Simulation summary

* rhombohedral InAg2KCl6 (R-3, No. 148): r²SCAN (remark: without LO-TO splitting) ω_max(Γ) 264 cm^-1
* RhSi2 (Fm-3m): LDA computed band gap 0.00 eV
* cubic Li3Sb (Fm-3m, No. 225), +3.6% [110]/[001] shear strain: LDA computed smallest valence-to-conduction band gap at the same k-point 2.144 eV [experiment: Li3Sb (Fm-3m): smallest direct gap = 3.1 eV (film, optical)]
* monoclinic Sn4Pb2TeSe5 (C2, No. 5): MS-PBEl (remark: doubtful: it includes the strain energy of another functional's geometry) energy relative to the composition-weighted average of PbSn2Te3 and PbSn2Se3 in their Immm forms 6.743 meV/atom
* tetragonal ZnMgSe2 (P-4m2, No. 115), +2.25% [100]/[001] shear strain: HSE06 computed band gap 2.85 eV
* orthorhombic Bi3Ba2 (Immm, No. 71), biaxial ε∥ = -1%, (001) plane: HSE06 computed band gap 0.00 eV [experiment: unstrained Bi3Ba2 (Immm): band gap = 0 eV (a metal, no gap)]
* monoclinic Tl2NaKI4 (P2/m, No. 10): r²SCAN mass density 4.870 g/cm³, average nearest-neighbor distance 3.407 Å, unit-cell edge length a 8.461 Å, unit-cell parameter b 4.873 Å, length of lattice vector c 8.562 Å, interaxial angle β in the conventional cell 109.1 deg
* TaPtGa (F-43m), +1% uniaxial strain along [110]: HSE06 computed band gap 1.59 eV
* trigonal AlGaBAs3 (P3m1, No. 156), biaxial ε∥ = -3%, (0001) plane: HSE06 computed smallest valence-to-conduction band gap at the same k-point 1.299 eV
* monoclinic InAlSe4 (C2/m, No. 12): optPBE-vdW volume per atom 25.7 Å³/atom
* rhombohedral ZnHg2Cd2Te5 (R3m, No. 160): r²SCAN (remark: doubtful: the gap is so narrow that the bands may be inverted) me* 0.03 m_0
* Ag3Cu (P63/mmc): LDA formation energy from the elements 0.08 eV per atom
* orthorhombic InPd5 (Cmmm, No. 65): r²SCAN formation energy from the elements -0.35 eV per atom
* trigonal Zn2LaGe2 (P-3m1, No. 164): MACE-MPA-0 (machine-learned potential) volume per atom 22.7 Å³/atom
* orthorhombic AlNi8La2Si (Immm, No. 71): PBEsol Debye temperature from elastic wave velocities 379.3 K
* monoclinic In2CaO4 (P2_1/m, No. 11): r²SCAN average distance between In and its 6 nearest neighbours 2.186 Å